Simulation summary

Q: What does SCAN give for dicalcium cuprate (Ca$_{2}$CuO$_{3}$) (Immm)?
A: The mean density of states in a window of roughly ±0.2 eV centred on E$_{F}$ is 0.116 states/eV per atom.

Q: What does r²SCAN+SOC give for Zn$_{2}$Ta (Fd-3m)?
A: The mean atomic volume is 14.5 Å3/atom.

Task: estimate the PBE+D3 result for indium(III) arsenide (InAs) (-1% biaxial strain in the (001) plane).
Answer: mean atomic volume 28.9 Å3/atom
Measurements on unstrained InAs (F-43m) find a volume of 27.79 Å³/atom (diffraction).

Q: What does MACE-MPA-0 (machine-learned potential) give for NbHfSr$_{2}$O$_{6}$ (P4/m)?
A: The lowest zone-centre optic mode frequency (negative when imaginary) is 44.58 1/cm.

Task: estimate the PET-MAD-S 1.6 (machine-learned potential) result for LiMgAgSn (F-43m).
Answer: mean atomic volume 18.6 Å3/atom

Q: What does MACE-MPA-0 (machine-learned potential) give for white tin (elemental tin)?
A: The compression modulus is 46 GPa.
Experimentally, it has a bulk modulus of 55.081 GPa (β, isothermal).

Q: What does HSE06 give for RbLiS2 (P3m1)?
A: The theoretical direct band gap is 2.478 eV.

Q: What does GGA-PBEsol give for Ni2GeSi (Pmn21)?
A: The E$_{form}$ is -0.48 eV atom⁻¹.